Calculations on cubic sodium barium silver telluride (NaBa3AgTe3) (space group Pm-3m, #221) with r2SCAN yield an energy of formation of -1.34 eV/atom.
Calculations on kyawthuite (BiSbO4) (space group C2/c, #15) with r2SCANh yield a volume of 13.3 Å³/atom. In the lab, it shows a volume of 12.86 Å³/atom (293 K, diffraction).
Calculations on monoclinic calcium ruthenium osmium boride (Ca2RuOs2B5) (space group C2, #5) with r2SCAN yield an energy of formation of -0.46 eV/atom.
With r2SCAN, we obtain for monoclinic SbTe2 (space group C2/m, #12) a volume of 34.9 Å³/atom.